At the EAM (force field) level, CoPdNi₂ [R3m] shows an incompressibility of 161 GPa.
According to PET-OMat-S+D3(BJ) (machine-learned potential), B3P2As [Imm2] has an incompressibility of 149 GPa.
At the PET-OMat-S (machine-learned potential) level, TiTaRuPt [Pmmm] shows an incompressibility of 217 GPa.
According to GFN1-xTB (tight binding), zincblende Si₀.₅Sn₀.₅ has an incompressibility of 64 GPa.
According to SevenNet-0 (machine-learned potential), Hf3Co3GeSi2 [P-62m] has an incompressibility of 167 GPa.
At the MACE-MPA-0 (machine-learned potential) level, Au₂PtSnO₄ [P3̄m1] shows an incompressibility of 104 GPa.
At the GGA-PBEsol level, RuCuAl [F4̄3m] shows an incompressibility of 162 GPa.
At the MACE-MPA-0 (machine-learned potential) level, GdInGa₂O₆ [Cm] shows an incompressibility of 110 GPa.
According to PET-OMat-S (machine-learned potential), MgCdHg3Se5 [Imm2] has an incompressibility of 43 GPa.
At the GGA-PBEsol level, CsGeFI₂ [P4/mmm] shows an incompressibility of 29 GPa.
According to GGA-PBEsol, CaBi₂Pb [P4/mmm] has an incompressibility of 47 GPa.
According to PET-OMAD-S (machine-learned potential), Mg₃Zn₃S₅Te [P3m1] has an incompressibility of 58 GPa.
At the PET-OMat-S (machine-learned potential) level, In3P2As [C2221] shows an incompressibility of 54 GPa.
According to PET-OMat-S (machine-learned potential), ordered Sc₀.₂₅In₀.₂₅Al₀.₅N [P2/m] has an incompressibility of 198 GPa.
According to PET-OMAD-S (machine-learned potential), KBC₇ [Amm2] has an incompressibility of 99 GPa.
At the GGA-PBEsol level, NaCl-type LaP shows an incompressibility of 78 GPa. As measured, it has a bulk modulus of 67 GPa.
According to GGA-PBE, SnSiO4 [Pnc2] has an incompressibility of 105 GPa.
At the MACE-MPA-0 (machine-learned potential) level, B2 RuAl [Pm3̄m] shows an incompressibility of 190 GPa. Experimentally, it has a bulk modulus of 208 GPa (polycrystal, experimental column of Table 8).
According to PET-OMAD-S (machine-learned potential), Cd3Zn3S5Te [P3m1] has an incompressibility of 61 GPa.
According to PET-OMat-S (machine-learned potential), antifluorite Mg2Sn [Fm-3m] has an incompressibility of 38 GPa. In experiments on it, the bulk modulus is 41.3 GPa (Voigt average from measured stiffnesses).
According to r2SCAN+rVV10, PbHgTe₂ [P4/mmm] has an incompressibility of 47 GPa.
According to PET-MAD-S 1.6 (machine-learned potential), tetragonal rutile SnO₂ has an incompressibility of 201 GPa. Experiment gives it a bulk modulus of 200 GPa (cassiterite, isothermal).
According to SevenNet-l3i5 (machine-learned potential), ScCu2AlO4 [P-3m1] has an incompressibility of 148 GPa.
According to GGA-PBEsol, CoSb₃ skutterudite has an incompressibility of 97 GPa. Experiment gives it a bulk modulus of 84 GPa (skutterudite).
According to SevenNet-0 (machine-learned potential), Ba₄HfSnO₈ [C2/m] has an incompressibility of 97 GPa.
According to r²SCAN, Pd₃In [Pm3̄m] has an incompressibility of 160 GPa.
At the r²SCAN level, Al₃P₂Sb [P3m1] shows an incompressibility of 75 GPa.
At the GGA-PBE level, SrMn2O4 [C2/c] shows an incompressibility of 106 GPa.
At the GFN1-xTB (tight binding) level, Ga₆P₃As₂Sb [P3m1] shows an incompressibility of 63 GPa.
At the GGA-PBE level, Sc₂O₂Se [I4̄m2] shows an incompressibility of 115 GPa.
According to r²SCAN, L12 NbZn₃ has an incompressibility of 137 GPa.
According to GGA-PBE, Ge has an incompressibility of 59 GPa. Measurements on Ge (Fd-3m) find a bulk modulus of 77.2 GPa (isothermal).